Q: What does DFT (PBE) give for Si5C2Ge3 (space group I-4m2)?
A: The formation energy from the elements is 0.31 eV atom⁻¹.

Q: What does DFT (PBE) give for Ge2Si3C3Sn2 (space group R3m)?
A: The formation energy from the elements is 0.56 eV atom⁻¹.

Task: estimate the rev-vdW-DF2 result for Ta2MoCo (space group Fm-3m) (remark: doubtful: it includes the strain energy of another functional's geometry).
Answer: formation energy from the elements -0.14 eV atom⁻¹

Q: What does PBE+D3 give for β-HgS (space group F-43m) (remark: doubtful: it includes the strain energy of another functional's geometry)?
A: The formation energy from the elements is -0.23 eV atom⁻¹.
When HgS (F-43m) is measured, the formation enthalpy is -53.97 kJ/mol (black, 298.16 K).

Q: What does PBE+D4 give for Al2B4N3P3 (space group Cm) (remark: doubtful: it includes the strain energy of another functional's geometry)?
A: The formation energy from the elements is -0.55 eV atom⁻¹.

Task: estimate the DFT (PBEsol) result for FeSb2 (space group Pnnm).
Answer: formation energy from the elements -0.09 eV atom⁻¹
As measured, FeSb2 (Pnnm) has a formation enthalpy of -15.1 kJ/mol, or -0.0522 eV/atom (298 K).

Task: estimate the DFT-LDA result for an isolated sheet of SnGeSb4Te8 (space group C2/m) (1 layer) (remark: doubtful: it includes the strain energy of another functional's geometry).
Answer: formation energy from the elements -0.09 eV atom⁻¹

Task: estimate the PET-MAD-S 1.6 (machine-learned potential) result for SrCa2F6 (space group I4/mmm).
Answer: formation energy from the elements -4.26 eV atom⁻¹

Q: What does DFT (PBE) give for CoPtNi (space group P2/m)?
A: The formation energy from the elements is -0.06 eV atom⁻¹.

Task: estimate the DFT (PBE) result for PdPtSe4 (space group P21/c) (remark: doubtful: it includes the strain energy of another functional's geometry).
Answer: formation energy from the elements -0.20 eV atom⁻¹

Q: What does PBE+D3(BJ) give for brucite MgH2O2 (space group P-3m1)?
A: The formation energy from the elements is -1.78 eV atom⁻¹.
In experiments on it, the formation enthalpy is -924.3 kJ/mol (at 298 K).

Q: What does PBEsol+D3(BJ) give for Cs2SnBr3I3 (space group Fmm2) (remark: doubtful: it includes the strain energy of another functional's geometry)?
A: The formation energy from the elements is -1.46 eV atom⁻¹.